DFT results

Formula & Space group & Case & Theory & Remark & Highest zone-center phonon frequency [cm⁻¹] & measured \\
\hline
ordered Sn0.5Ge0.5Se2 & C2/m & biaxially strained by +1.5% in the (100) plane & optB88-vdW & without LO-TO splitting & 232 & - \\
calcium oxide & - & biaxially strained by +1% in the (110) plane & rigid-ion Morse (force field) & without LO-TO splitting & 392 & unstrained CaO (Fm-3m): highest zone-centre phonon 295 cm⁻¹ (infrared dielectric response) \\
RbKCaH4 & I4mm & +3.6% shear strain between [001] and [100] & r2SCAN meta-GGA & without LO-TO splitting & 1211 & - \\
Ra2ZnWO6 & Fm-3m & - & PET-MAD-S 1.6 (machine-learned potential) & without LO-TO splitting & 695 & - \\
Sc4CSe3 & Cmmm & - & DFT (PBEsol) & without LO-TO splitting & 455 & - \\
ordered InAs0.25P0.75 & Cm & - & GFN1-xTB (tight binding) & without LO-TO splitting & 335 & - \\
ordered Sn0.0625Ge0.75Si0.1875 & P3m1 & biaxially strained by +1.5% in the (0001) plane & PET-MAD-S 1.6 (machine-learned potential) & without LO-TO splitting & 391 & - \\
Ga2ScN3 & Imm2 & - & r2SCAN meta-GGA & without LO-TO splitting & 647 & - \\
Pb2ZnS3 & Immm & - & DFT (PBEsol) & without LO-TO splitting & 252 & - \\
ZnPtAgTa & I-4m2 & with the lattice vectors of TaRhPtZn & DFT (PBEsol) & without LO-TO splitting & 213 & - \\
BaMgAs2 & P-6m2 & - & vdW-DF3-opt1 & without LO-TO splitting & 237 & - \\
AlCuPtAg & Pmmm & - & DFT (PBEsol) & without LO-TO splitting & 255 & - \\
Ce2O2S & P-3m1 & - & DFT (PBEsol) & without LO-TO splitting & 364 & - \\
Ru4NbWTi2 & P4/mmm & - & DFT (PBEsol) & without LO-TO splitting & 250 & - \\
Pb5S4Te & I-4m2 & - & DFT (PBEsol) & without LO-TO splitting & 213 & - \\
WTa5 & P-3m1 & at p = 8 GPa & SevenNet-l3i5 (machine-learned potential) & without LO-TO splitting & 190 & - \\